Simulation summary

Crystal & Symmetry & Theory & Computed band gap [eV] & observed \\
\hline
KMn4AsSe3 & Amm2, #38 & r2SCAN meta-GGA & 1.38 & - \\
NaPbAsTe3 & Cm & HSE06 hybrid DFT & 1.13 & - \\
PbCN2 & Pnma, #62 & r²SCAN+rVV10 & 1.97 & - \\
KNbF6 & P42/mcm, #132 & HSE06 hybrid DFT & 7.59 & - \\
alarsite (AlAsO4) & - & HSE06 hybrid DFT & 6.28 & - \\
Cr2FeCoAs2 & I-42d & r2SCAN meta-GGA & 0.00 & - \\
Cs2BaSrI6 & P21/c & HSE06 hybrid DFT & 5.10 & - \\
PbGeO4 & I41/a, #88 & HSE06 hybrid DFT & 1.16 & - \\
K2C7N10 & P1 & HSE06 hybrid DFT & 2.75 & - \\
In3TaS4 & I-43m, #217 & HSE06 hybrid DFT & 2.56 & - \\
KHfReO6 & P4/nmm & HSE06 hybrid DFT & 2.33 & - \\
NaPd2CuZn2 & Cmmm, #65 & r2SCAN meta-GGA & 0.00 & - \\
Tl2OF2 & Pnma & HSE06 hybrid DFT & 2.42 & - \\
Ag2CdO2 & P41212, #92 & HSE06 hybrid DFT & 1.08 & - \\
KCdMn2O8 & R-3, #148 & HSE06 hybrid DFT & 0.00 & - \\
BaTiS3 & C2221, #20 & HSE06 hybrid DFT & 0.58 & BaTiS3 (quasi-1D hexagonal, P63cm): band gap = 0.28 eV (optical absorption) \\
Eu2VO4 & I4/mmm, #139 & DFT (PBE) & 0.00 & - \\
PbMgF6 & R3, #146 & HSE06 hybrid DFT & 5.27 & - \\
LiAlS2 & I-42d, #122 & r²SCANh & 4.64 & - \\
orthorhombic SrGe2 & - & HSE06 hybrid DFT & 0.72 & - \\
BaUO3 & Pm-3m & HSE06 hybrid DFT & 1.61 & - \\
CaMg3S4 & Pmn21, #31 & r²SCANh & 4.49 & - \\
HfNi2ZnSb2 & R3m, #160 & r2SCAN meta-GGA & 0.00 & - \\
BaV2O6 & C2/m, #12 & HSE06 hybrid DFT & 3.84 & - \\